DFT results

| compound | symmetry | system | theory | remark | highest optical phonon frequency at Γ [cm-1] | expt. |
|---|---|---|---|---|---|---|
| CsRbS | P4₂/mmc | - | r2SCAN meta-GGA | without LO-TO splitting | 177 | - |
| LiHfRhSi | F4̄3m | - | PET-OMAD-S (machine-learned potential) | without LO-TO splitting | 419 | - |
| In₂GaP₂As | I4̄m2 | - | GGA-PBEsol | without LO-TO splitting | 327 | - |
| PtAl₄ | R3̄m | - | PET-OMat-S (machine-learned potential) | without LO-TO splitting | 371 | - |
| LaSb2B2N | I4/mmm | - | GGA-PBEsol | without LO-TO splitting | 1462 | - |
| InAuI₂ | C2/m | - | GGA-PBEsol | without LO-TO splitting | 194 | - |
| CdBeSSe | P3m1 | - | r2SCAN meta-GGA | without LO-TO splitting | 610 | - |
| SrIn₃ | R3̄m | - | GGA-PBEsol | without LO-TO splitting | 141 | - |
| LuScSe₂BrCl | Pmm2 | lattice fixed to that of LuScS₂BrCl | r²SCAN+D3(BJ) | without LO-TO splitting | 305 | - |
| ordered GaAs₀.₅Sb₀.₅ | P3m1 | uniaxial strain ε = -1.2% along [112̄0] | MACE-MPA-0 (machine-learned potential) | without LO-TO splitting | 234 | - |
| Hg₃Se₂Te | P3m1 | lattice fixed to that of Cd₃Se₂Te | PET-OMAD-S (machine-learned potential) | without LO-TO splitting | 178 | - |
| β-Sn | I41/amd | - | GFN1-xTB (tight binding) | without LO-TO splitting | 207 | highest zone-centre phonon = 126.6 cm⁻¹ (β-Sn, Γ5 mode, zero-pressure value of fit to pressure data, Raman spectroscopy) |
| RbCrF₆ | R3̄ | under biaxial strain of -3.6% in the (0001) plane, other dimensions fixed | GGA-PBEsol | without LO-TO splitting | 654 | - |
| Ti₄PtCu | P4/mmm | lattice fixed to that of Ti₄PtAg | PET-OMat-S (machine-learned potential) | without LO-TO splitting | 270 | - |
| ZrIr2 | Cmmm | on the lattice of TiIr2 | r2SCAN meta-GGA | without LO-TO splitting | 294 | - |
| SrLaIr₂P₂ | P3̄m1 | - | HSE06 hybrid DFT | without LO-TO splitting | 334 | - |
| TaNb₂Mo₂Rh | I4mm | under 12 GPa | PET-OMAD-S (machine-learned potential) | without LO-TO splitting | 272 | - |
| ordered Rb₀.₅K₀.₅LiSe | P4mm | +3% biaxial strain parallel to (110) | GGA-PBEsol | without LO-TO splitting | 353 | - |
| ordered In₀.₂₅Ga₀.₇₅P₀.₅As₀.₅ | R3m | - | HSE06 hybrid DFT | without LO-TO splitting | 369 | - |
| cubic AlSb | - | uniaxial strain ∥ [110]: +2%, transverse dimensions constant | PET-MAD-S 1.6 (machine-learned potential) | without LO-TO splitting | 302 | unstrained AlSb (F-43m): highest zone-centre phonon = 319 cm⁻¹ (infrared reststrahlen reflectivity) |
| chalcopyrite CuTlTe₂ | - | - | DFT-LDA | without LO-TO splitting | 193 | - |
| Sc₂CS | I4̄2d | - | r2SCAN meta-GGA | without LO-TO splitting | 629 | - |
| ZnGa2Te4 | R-3m | - | r²SCAN+D3(BJ) | without LO-TO splitting | 261 | - |
| Mg₄Sb₂O | I4/mmm | lattice fixed to that of Mg₄Bi₂O | r2SCAN meta-GGA | without LO-TO splitting | 360 | - |